DFT results

Zr3Si4C7 (R3m)
functional: vdW-DF3-opt2
cell volume per atom: 13 Å3/atom

Na6H4IBr (C2/m)
functional: DFT (r2SCAN)
cell volume per atom: 20 Å3/atom

intermetallic HfAuIn (Cmcm)
functional: DFT (PBEsol)
cell volume per atom: 21 Å3/atom

ordered LiCaBr1.5Cl1.5 (P1)
functional: DFT (PBEsol)
cell volume per atom: 25 Å3/atom

yttrium nickel germanide (YNi2Ge) (R-3m)
functional: DFT (PBEsol)
cell volume per atom: 16 Å3/atom

intermetallic KMgBi (P4/nmm)
functional: DFT (r2SCAN)
cell volume per atom: 34 Å3/atom

stannite Cu2ZnSiTe4, +0.75% axial strain in the [110] direction
functional: hybrid DFT (HSE06)
cell volume per atom: 27 Å3/atom

SnGe5Se5Te (P3m1), at 0.5 GPa
functional: BEEF-vdW
cell volume per atom: 26 Å3/atom

manganese silver tin telluride (MnAg2SnTe4) (I-42m)
functional: MACE-MPA-0 (machine-learned potential)
cell volume per atom: 34 Å3/atom

NaIn3P2Se2 (P-4m2)
functional: DFT (PBEsol)
cell volume per atom: 28 Å3/atom

ZrPt2Se4Te2 (P3m1)
functional: HSE06+D3(BJ)
cell volume per atom: 22 Å3/atom

Au4Ge4Bi3Sb (P3m1)
functional: hybrid DFT (HSE06)
cell volume per atom: 23 Å3/atom

PbSnTeSe (P21/m)
functional: DFT (r2SCAN)
cell volume per atom: 31 Å3/atom

ordered Ga0.5Al0.5BSb2 (Pmm2), biaxial ε∥ = +3%, (001) plane
functional: PET-OMat-S (machine-learned potential)
cell volume per atom: 25 Å3/atom

rubidium lithium zinc fluoride (RbLiZnF6) (P312)
functional: PET-OMAD-S (machine-learned potential)
cell volume per atom: 16 Å3/atom

ordered La2In2Se0.5S0.5 (C2/m)
functional: HISS+SOC
cell volume per atom: 28 Å3/atom

gold tin antimonide (Au2SnSb) (R-3m), biaxial ε∥ = +0.75%, (11-20) plane
functional: DFT (r2SCAN)
cell volume per atom: 23 Å3/atom

intermetallic ZnYSn2 (P4/mmm)
functional: rVV10
cell volume per atom: 24 Å3/atom

titanium molybdenum nitride (TiMoN) (P4/mmm)
functional: DFT (r2SCAN)
cell volume per atom: 12 Å3/atom

intermetallic W3Rh (Pm-3n)
functional: TM
cell volume per atom: 15 Å3/atom

Ti6N (Cmmm)
functional: revTPSS
cell volume per atom: 15 Å3/atom

tin manganese oxide (Sn3MnO) (Pm-3m)
functional: hybrid DFT (HSE06)
cell volume per atom: 21 Å3/atom

L21 LuAu2In
functional: TM
cell volume per atom: 20 Å3/atom
experiment: volume = 19.84 Å³/atom (diffraction)

Lu3ScB8 (P6/mmm)
functional: MACE-MPA-0 (machine-learned potential)
cell volume per atom: 11 Å3/atom